[RPBE] GeZrO4 (space group Pc) (remark: doubtful): hole mass (harmonic mean over directions) = 3.488 m_e
[PET-OMAD-S (machine-learned potential)] pyrite-type tin dioxide (space group Pa-3), P = 8 GPa: volume = 10.7 Å³/atom; vs observed: SnO2 (P42/mnm) at ambient pressure: volume 11.97 Å³/atom (diffraction)
[PBE] Mg2PbSSe2 (space group P-3m1): lowest optical phonon at the zone centre (negative if imaginary) = 62.50 cm⁻¹
[PET-OMAD-S (machine-learned potential)] TiSO5 (space group Pnma), under biaxial strain of +1.6% in the (100) plane: volume = 14.0 Å³/atom; vs observed: unstrained TiSO5 (Pnma): volume 12.95 Å³/atom (298 K, diffraction)
[PBEsol] ordered Hf0.5Zr0.25Ti0.25O2 (space group I-4), under biaxial strain of +1.2% in the (100) plane (remark: doubtful): mean electron effective mass = 2.55 m_e
[r²SCAN] ordered GeS0.5Te0.5 (space group P4/mmm): density = 5.410 g/cm³, mean distance to the nearest neighbour = 2.860 Å, lattice constant a = 4.045 Å, lattice constant c = 5.721 Å, mean distance from the Ge site to its 6 nearest neighbours = 2.860 Å
[r²SCAN] In4N3P (space group P-43m): bulk modulus = 113 GPa
[SevenNet-0 (machine-learned potential)] TiCo2RuSi4 (space group R-3m): shear modulus (Hill average) = 50.93 GPa, Young's modulus (Hill average) = 139.7 GPa, elastic constant C11 = 299.9 GPa, elastic constant C12 = 157.3 GPa, elastic constant C13 = 141.8 GPa, elastic constant C33 = 194.6 GPa
[PET-OMAD-S (machine-learned potential)] Ta2CSi (space group R-3m) (remark: without LO-TO splitting): highest zone-center phonon frequency = 681 cm-1
[PET-OMAD-S (machine-learned potential)] Pb3C2Ge (space group P3m1): elastic constant C44 = 12.68 GPa
[PET-OMat-S (machine-learned potential)] In4YN5 (space group I4/mmm): formation energy = -0.15 eV/atom
[SevenNet-l3i5+D3(BJ) (machine-learned potential)] In2PAs (space group P-4m2), -2% uniaxial strain along [001]: lowest optical phonon at the zone centre (negative if imaginary) = 54.49 cm⁻¹
[PBEsol] Ga3Al2Sb3Bi2 (space group R3m), -2% biaxial strain in the (0001) plane: strain normal to the (0001) plane = 1.067 %
[PBEsol] ordered Ga0.5Al0.5Sb (space group P3m1), under biaxial strain of +2% in the (11-20) plane (remark: without LO-TO splitting): highest zone-center phonon frequency = 303 cm-1
[PET-OMAD-S (machine-learned potential)] Y4Pd4GaBi (space group P4/m): bulk modulus = 87 GPa
[HSE06@PBE] Al2InP2As (space group Imm2), same cell size and shape as GaAl2P2As: calculated band gap = 1.94 eV